r2SCAN meta-GGA run on NbMnAuSnSi (#26) finished: density = 9.28 g/cc, ΔE vs. competing phases = 64 meV atom⁻¹, cohesive energy Ec = 4.56 eV/atom, DOS(EF) = 0.37 per eV per atom
r2SCAN+rVV10 run on YBiCo₂Se₅ (#6) finished: density = 6.23 g/cc, ΔE vs. competing phases = 61 meV atom⁻¹, cohesive energy Ec = 4.18 eV/atom
r2SCAN+rVV10 run on ScAlSiO5 (P-1) finished: magnetization M = 0.00 μB per atom
r2SCAN+rVV10 run on SmBe2ScS5 (Cmc21) (remark: 4f levels left out) finished: calculated min. direct gap = 0.77 eV
r2SCAN+rVV10 run on Tl₂SnS₂ (#164) finished: magnetization M = 0.00 μB per atom
r2SCAN meta-GGA run on NaRh₂NbO₆ (#12) finished: average volume per atom = 13.4 A^3/atom
diffusion Monte Carlo on cohesion (with LDA's fixed nodes, against r2SCAN) run on Ba₄ZrN₄ (#2) finished: cohesive energy correction ΔE_coh from diffusion quantum Monte Carlo = -0.08 eV/atom
r2SCAN+DMFT at 600 K with U = 5.3 eV and a fixed double counting, paramagnetic run on Nb7Mn4Pd2 (C2/m), u: 5.3, double counting: fixed, bands: r2scan, kelvin: 600 finished: DMFT spectral gap in the paramagnetic state = 0.0 eV, DMFT long-time local moment along one axis in the paramagnetic state, maximum over sites = 1.40 Bohr magnetons, maximum DMFT instantaneous local moment √⟨m_z²⟩ = 2.43 Bohr magnetons
r2SCAN+rVV10 run on arsenopyrite-type rhodium diphosphide (#14) finished: shear modulus = 120 GPa, E-modulus = 297 GPa
r2SCAN meta-GGA run on Cs₅Au₆ (#123) finished: magnetization M = 0.00 μB per atom
the RPA on two polymorphs run on MgSc2S4 (Fd-3m) finished: RPA correction to the energy difference E − E_start = 0.0 meV atom⁻¹, RPA relative energy (starting structure as zero) = 0.0 meV atom⁻¹
r2SCAN meta-GGA run on Ba₃RuP₃ (#64) finished: density = 4.83 g/cc, ΔE vs. competing phases = 212 meV atom⁻¹, cohesive energy Ec = 4.21 eV/atom, DOS(EF) = 0.33 per eV per atom
r2SCAN meta-GGA run on LuMoGe (#129) finished: density = 10.10 g/cc, ΔE vs. competing phases = 66 meV atom⁻¹, cohesive energy Ec = 5.14 eV/atom, DOS(EF) = 0.56 per eV per atom
r2SCAN meta-GGA run on Li5BiO (P21/c) finished: calculated min. direct gap = 0.89 eV
HSE06 hybrid DFT run on Zn₄CoMnGe₃Te₉ (#8) finished: calculated band gap = 1.74 eV
r2SCAN meta-GGA run on H-phase Ti₂AlC finished: magnetization M = 0.00 μB per atom
r2SCAN meta-GGA run on InGe₁₄As (#216), (110) surface finished: vacuum work function = 4.80 eV
HSE06 hybrid DFT run on LiCa₃OsO₆ (#167) finished: average volume per atom = 12.1 A^3/atom; vs expt.: volume = 12.17 Å³/atom (290 K, diffraction)
r2SCAN meta-GGA run on SrCO₃ (strontium carbonate) (#63), (110) surface finished: VBM depth below vacuum = 5.55 eV
r2SCAN meta-GGA run on ZnGa2GeAs4 (I-42m) finished: ΔHf = -0.34 eV/atom
r2SCAN meta-GGA run on VGe (#198), (110) surface finished: vacuum work function = 4.80 eV
r2SCAN+U run on ordered W₀.₅Mo₀.₅O₂ (#26) finished: shear modulus = 54 GPa, E-modulus = 139 GPa
DD-r2SCANH with spin-orbit coupling run on LuB₃O₆ (#72) finished: calculated band gap = 8.75 eV
HSE06 hybrid DFT run on Cs10Rb2TiPb5Sn3S4 (P1) finished: calculated band gap = 1.16 eV